DFT results

## MgCdZn2Te4 [I-42m]
r2SCAN+rVV10 results
atomic volume: 31.0 Å³ per atom

## Ag<sub>2</sub>HgS<sub>2</sub>Se<sub>2</sub>Sn [C2]
r2SCAN+rVV10 results
bulk elastic modulus: 42 GPa

## P<sub>2</sub>Sr [Pna2<sub>1</sub>]
DFT (r2SCAN) results
shear modulus: 11 GPa
elastic modulus (E): 31 GPa

## LiGaSe2 [Pna21]
DFT (r2SCAN) results
atomic volume: 23.4 Å³ per atom
experimental value: volume = 22.98 Å³/atom (diffraction)

## Mg<sub>2</sub>P<sub>3</sub>SbSi<sub>2</sub> [C2]
DFT (r2SCAN) results
E<sub>f</sub>: -0.39 eV per atom

## Hf<sub>5</sub>Sn<sub>3</sub> [P6<sub>3</sub>/mcm]
DFT (r2SCAN) results
ρ: 11.87 g cm⁻³
energy relative to the most stable decomposition products: -24 meV atom⁻¹
crystal binding energy relative to isolated atoms: 5.63 eV per atom
density of states at the Fermi level: 0.45 per eV per atom

## Br<sub>2</sub>CoO<sub>3</sub>Sb<sub>2</sub> [P-1]
derived from the RPA on the spins' coupling (on r2SCAN+U's orbitals) results
remark: too small to rank the orders
RPA stabilization energy of the lowest antiferro- or ferrimagnetic order over FM: 3 meV per magnetic atom

## GeIn<sub>2</sub>Sb<sub>2</sub> [C2/m]
r2SCAN+rVV10 results
ρ: 6.67 g cm⁻³
energy relative to the most stable decomposition products: 278 meV atom⁻¹
crystal binding energy relative to isolated atoms: 2.87 eV per atom
density of states at the Fermi level: 0.45 per eV per atom

## LiAl3P2Se2 [P-4m2], (001) surface
DFT (r2SCAN) results
remark: may be polar
surface energy σ: 1.08 J/m²

## Ca<sub>2</sub>LaO<sub>6</sub>Ru [Pc]
hybrid DFT (HSE06) results
theoretical band-gap energy: 2.83 eV

## NTi<sub>4</sub>(201) surface [Cmmm]
DFT (r2SCAN) results
surface energy σ: 2.09 J/m²

## Li3Zn3Ti6O16 [P21]
r2SCAN+U results
remark: the magnetic order is undecided
magnetic moment: 0.00 μ_B/atom